Simulation summary

The (100) surface of MgSc2Pt2 (P4/mbm) (11.2 Å film) was studied in DFT (LDA), where its calculated bandgap energy equals 0.00 eV.
Within HSE06+D3(BJ), a two-dimensional crystal of tetragonal Pd5SnSe2 (I4/mmm) (1 layer) is found to have a calculated bandgap energy of 0.00 eV.
The (101) surface of Si4C (I41/amd) (10.4 Å film) was studied in DFT-HSE06, where its calculated bandgap energy equals 0.00 eV. As measured, Si0.8C0.2 (alloy, amorphous) has a band gap of 2.0 eV (film, plasma-deposited from SiH4 and C2H4).
The (100) surface plane of tetragonal Ta8Pt (I4/mmm) (4.8 Å film) was studied in DFT-HSE06, where its calculated bandgap energy equals 0.00 eV.
The (110) surface plane of tetragonal Ti3MoGa2 (P4/mmm) (9.0 Å film) was studied in HSEsol, where its calculated bandgap energy equals 0.00 eV.
The (010) surface of BaZnIn (C2/m) (10.0 Å film) was studied in DFT-HSE06, where its calculated bandgap energy equals 0.00 eV.
A thin (010)-oriented layer of Pd8AgZn2 (about 10 Å thick (on the ordered crystal's own axes), with Pt for the outermost Pd) was studied in DFT-HSE06, where its calculated bandgap energy equals 0.00 eV.
Within vdW-DF-cx, the (11-20) surface plane of rhombohedral BaRhPd2Ga4 (R-3m) (4.2 Å film) is found to have a calculated bandgap energy of 0.00 eV.
Within DFT-HSE06, orthorhombic LiY (Cmmm) is found to have a calculated bandgap energy of 0.00 eV.
orthorhombic Sr3SiS (Imma) was studied in DFT-PBEsol, where its calculated bandgap energy equals 0.48 eV.
Within DFT-HSE06, tetragonal Mn3SiC (I4/mcm) is found to have a calculated bandgap energy of 0.00 eV.
The (100) surface plane of orthorhombic TiCoSn (Pnma) (12.4 Å film) was studied in DFT-r2SCAN, where its calculated bandgap energy equals 0.00 eV.
Within DFT-r2SCAN, the (0001) surface plane of hexagonal CrAl3 (P6_3/mmc) (6.8 Å film) is found to have a calculated bandgap energy of 0.00 eV.
Within N12, TaNb5W4Mo2 (I4mm) is found to have a calculated bandgap energy of 0.00 eV.
Within DFT-HSE06, orthorhombic NbRu3Ni2Al4 (Amm2) is found to have a calculated bandgap energy of 0.00 eV.
Within mBEEF, orthorhombic Ca2SiSe4 (Cmmm) is found to have a calculated bandgap energy of 0.74 eV.
monoclinic Ta2OsRu (C2) was studied in optB88-vdW, where its calculated bandgap energy equals 0.00 eV.
hexagonal Zr3Ta3SiGe2 (P-6) was studied in HISS, where its calculated bandgap energy equals 0.00 eV.
Within DFT-HSE06, tetragonal Ba2Cd (I4/mmm) is found to have a calculated bandgap energy of 0.00 eV.
tetragonal Mo2CrPdN (P4/mmm) was studied in PBEsol+DMFT, where its calculated bandgap energy equals 0.00 eV.
Within vdW-DF2, tetragonal Zr3Al2 (P4_2/mnm) is found to have a calculated bandgap energy of 0.00 eV. In experiments on Zr3Al2 (P42/mnm), the band gap is 0 eV (metallic, no gap).
The (110) surface plane of tetragonal ordered ScAs0.5Sb0.5 (P4/mmm) (11.2 Å film) was studied in HISS+SOC (remark: doubtful), where its calculated bandgap energy equals 0.22 eV.
Within DFT-HSE06, monoclinic ScNaNb2O7 (C2) is found to have a calculated bandgap energy of 5.51 eV.
The (10-10) surface plane of trigonal FeCo5 (P-3m1) (10.2 Å film) was studied in HSE12s, where its calculated bandgap energy equals 0.00 eV.
Within DFT-HSE06, the (11-20) surface plane of hexagonal Sc4InSnC2 (P-6m2) (6.6 Å film) is found to have a calculated bandgap energy of 0.00 eV.
monoclinic Cs2SrSn2S4 (C2/m) was studied in DFT-HSE06, where its calculated bandgap energy equals 1.39 eV.
Within DFT-HSE06, orthorhombic magnesium orthogermanate (Mg2GeO4) (Pbam) is found to have a calculated bandgap energy of 5.41 eV. In the lab, Mg2GeO4 (spinel, Fd-3m) shows an optical gap of 5.1 eV (film, spectroscopic ellipsometry).
Within DFT-HSE06, rhombohedral ZrMnZn3Cu (R3m) is found to have a calculated bandgap energy of 0.00 eV.
Within TM, the (010) surface plane of orthorhombic La2Cu2O5 (Pbam) (5.2 Å film) is found to have a calculated bandgap energy of 0.00 eV.
trigonal Li2UN2 (P-3m1) was studied in HSEsol (remark: doubtful), where its calculated bandgap energy equals 1.16 eV.
orthorhombic ordered PbTe0.5Se0.5 (Pmma) was studied in DFT-HSE06, where its calculated bandgap energy equals 0.00 eV. Experimentally, PbTe0.5Se0.5 (alloy, Fm-3m) has a band gap of 0.3 eV (300 K, optical gap).
Within HSE06+D3(BJ), a sheet of TiMoS4 (Cm) (1 layer) is found to have a calculated bandgap energy of 0.49 eV.